Computed values

We ran r2SCAN on YRhAs (space group I41md) and found that its mass per unit volume is 7.424 g/cc, its avg. NN distance r_NN is 2.624 Å, its lattice constant a is 3.974 Å, its c-axis lattice parameter is 15.11 Å and its Y–neighbour distance averaged over the 12 closest atoms is 3.122 Å.
We ran r2SCAN on Cs2PtC2 (space group P-3m1) and found that its mass per unit volume is 5.484 g/cc, its avg. NN distance r_NN is 2.236 Å, its lattice constant a is 5.703 Å, its c-axis lattice parameter is 5.213 Å and its Pt–neighbour distance averaged over the 2 closest atoms is 1.972 Å. In the lab, it shows a = 5.63, c = 5.229 Å (diffraction).
We ran PBE on CoNiGe4 (space group P4/mmm) and found that its mass per unit volume is 7.300 g/cc, its avg. NN distance r_NN is 2.463 Å, its lattice constant a is 4.033 Å, its c-axis lattice parameter is 5.708 Å and its Ge–neighbour distance averaged over the 4 closest atoms is 2.470 Å.
When LaBiTe2F2 (space group P3m1) ((2,2) superlattice) is calculated with r2SCAN, the mass per unit volume is 6.435 g/cc, the avg. NN distance r_NN is 2.732 Å, the lattice constant a is 4.297 Å, the c-axis lattice parameter is 20.69 Å, the Bi–neighbour distance averaged over the 3 closest atoms is 2.544 Å and the La–neighbour distance averaged over the 3 closest atoms is 2.548 Å.